Calculated properties

Formula	Symmetry	System	Functional	Remark	Result	measured
Sc4PtNi2Au	R-3m	(11-20) face, film thickness 4.6 Å	r²SCAN+rVV10	-	WF 3.43 eV	-
tetragonal scheelite bismuth orthovanadate	I41/a	nickel incorporated on the bismuth sublattice (Ni_Bi), 1-in-4 replacement	r²SCAN+rVV10	doubtful: the moment doesn't fit the electron count, so bands are partly filled on this k-mesh	computed widest band gap in the vicinity of the Fermi level 1.926 eV; computed E_LUMO − E_HOMO 0.000 eV	-
Mg3Y3IrAgCu	P3	neutral Mg-on-Y antisite, 27-atom cell, from the pure elements	PBEsol	-	formation enthalpy 0.80 eV	-
VTe5	Cmcm	-	r²SCAN+D3(BJ)	-	enthalpy of formation -0.18 eV atom⁻¹	-
Co2Pt5Ni3	C2/m	-	r2SCAN	-	incompressibility 226 GPa	-
ScMo2Al4	I4/mmm	(101) face, film thickness 4.1 Å	LDA	doubtful: it includes the strain energy of another functional's geometry	surface energy γ 1.87 J/m²	-
Ag2PO4	Fddd	(001) face, film thickness 8.9 Å	r2SCAN	-	WF 6.94 eV	-
Ba2ThAg2Se5	C2/m	(010) face, film thickness 4.3 Å	HSE06	-	mean NN distance 2.695 Å; distance between the top and bottom atomic planes of the slab 5.323 Å; minimum nearest-neighbour distance 2.532 Å	-
Ag3Cu7	P4mm	-	PBEsol	without LO-TO splitting	maximum zone-center phonon frequency (no LO-TO splitting) 251 cm-1	-
ScPtZn	Cmcm	neutral scandium-on-zinc antisite defect (Sc_Zn), 36-atom host supercell	r²SCAN+D3(BJ)-ATM	-	density of states within about 0.4 eV of the Fermi energy 0.469 states/eV per atom	-
KLi2SbSe4	I-42m	(100) face, film thickness 7.0 Å	HSE06	-	computed energy gap 2.77 eV	-
CoAsO4	Pnc2	neutral vacancy on the oxygen sublattice (V_O) (next to 1 As and 2 Co), 48-atom host supercell	GW (G0W0@r²SCAN)	-	computed widest band gap in the vicinity of the Fermi level 1.769 eV; computed E_LUMO − E_HOMO 1.769 eV	-
Sc3Pd2In3	P-62m	lead incorporated on the indium sublattice (Pb_In), 1-in-9 replacement	PBEsol	-	density of states within about 0.4 eV of the Fermi energy 0.572 states/eV per atom	-
chalcopyrite copper gallium ditelluride	I-42d	aluminum incorporated on the copper sublattice (Al_Cu), 1-in-8 replacement	r2SCAN	-	computed widest band gap in the vicinity of the Fermi level 0.506 eV; computed E_LUMO − E_HOMO 0.000 eV	undoped CuGaTe2 (chalcopyrite, I-42d): band gap 1.23 eV
TiFe2Co5	I4/mmm	neutral iron-on-titanium antisite defect (Fe_Ti), 32-atom host supercell	PBEsol	doubtful	density of states within about 0.4 eV of the Fermi energy 1.047 states/eV per atom; spin polarisation in the vicinity of the Fermi level -59.96 %; total magnetization of the cell 49.89 Bohr magnetons; largest local spin magnetic moment μ_spin 2.760 Bohr magnetons	-
Sn3Ge4	C2/m	(100) face, 14.1 Å layer with hydrogen surface passivation	r2SCAN	-	electron affinity χ 4.22 eV	-
tin(IV) oxide (SnO2)	Fd-3m	-	MACE-MPA-0 (machine-learned potential)	-	longitudinal sound velocity v_l (polycrystalline) 4.941 km/s; transverse sound velocity v_t of the polycrystalline aggregate 2.921 km/s; Debye temperature from elastic wave velocities 387.4 K	SnO2 (P42/mnm): longitudinal speed of sound 7.046 km/s (single crystal, Voigt-Reuss-Hill average of ultrasonic elastic constants), transverse speed of sound 3.75 km/s (polycrystal, ultrasonic), Debye temperature 555 K (single crystal, from elastic constants, from ultrasonic elastic constants)
Sc6RuIr4	Immm	-	MACE-MPA-0 (machine-learned potential)	-	enthalpy of formation -0.87 eV atom⁻¹	-
distrontium stannate (Sr2SnO4)	Pbam	antimony incorporated on the tin sublattice (Sb_Sn), 1-in-4 replacement	r²SCAN+D3(BJ)	-	computed widest band gap in the vicinity of the Fermi level 2.482 eV; computed E_LUMO − E_HOMO 0.000 eV	undoped Sr2SnO4 (Cmce): optical gap 4.6 eV (roughly, at an unstated temperature, by optical absorption)
ScHfSn	-	(100) film, about 8 Å thick ({110} on the underlying tetragonal axes), with Zr for the outermost Sc	PBEsol	-	mean NN distance 2.927 Å; separation of the outermost nuclei along the surface normal 6.525 Å; nearest-neighbour separation between a substitutional atom and the host film 2.872 Å	-
SrBaCdPbTe4	P-1	-	SevenNet-l3i5 (machine-learned potential)	-	mean atomic volume 37.0 Å3/atom	-
In3Ga5As8	P1	neutral vacancy on the arsenic sublattice (V_As) (site 8 of 8), supercell size: 32 atoms, reference: pure elements	r2SCAN	-	formation enthalpy 3.07 eV	-
BaBi2O6	Fddd	(010) face, film thickness 4.0 Å	HSE06	-	computed energy gap 3.02 eV	bulk BaBi2O6 (PbSb2O6 type, P-31m): band gap 1.93 eV
Pt3TaTeSe7	-	neutral Ta-on-Pt antisite (next to 6 Se) in a sheet, 36-atom cell	r²SCAN+SOC	-	density of states within about 0.4 eV of the Fermi energy 0.143 states/eV per atom	-
Ti2FeIr	P4/mmm	-	PBEsol	-	density of states within about 0.4 eV of the Fermi energy 0.765 states/eV per atom; spin polarisation in the vicinity of the Fermi level 32.62 %; largest local spin magnetic moment μ_spin 0.942 Bohr magnetons	-
MoIrSi	Pnma	Al substituting for Si, 1 in 8	OFR2	-	density of states within about 0.4 eV of the Fermi energy 0.683 states/eV per atom	-
Au4ZnGe	Fddd	(010) face, film thickness 4.5 Å	PBEsol	-	WF 4.97 eV	-
Sr3Zn6Al3SiGe2	C2	-	vdW-DF-cx	doubtful: it includes the strain energy of another functional's geometry	ΔE_mix vs. Imm2 SrZn2AlSi and Imm2 SrZn2AlGe 0.626 meV atom⁻¹	-
NbCoPtAl	F222	-	r2SCAN	-	spin polarisation in the vicinity of the Fermi level -9.75 %; G_VRH 64.50 GPa; Young's modulus (Voigt–Reuss–Hill average) 174.1 GPa; largest local spin magnetic moment μ_spin 1.449 Bohr magnetons; Poisson's ratio (Hill) 0.350; longitudinal sound velocity v_l (polycrystalline) 5.126 km/s	-
Ga2Al3As5	Cm	-	HSE06	-	computed minimum vertical band gap 2.167 eV	-
Ag3SiF7	Cm	Pb substituting for Ag (3-fold site), 1 in 9	PBEsol	-	substitution energy -1.76 eV	-
aluminium (Al)	P4132	(001) face, film thickness 10.4 Å	HSE06	-	computed energy gap 0.00 eV	bulk Al (Fm-3m): band gap 0 eV (a metal, no gap)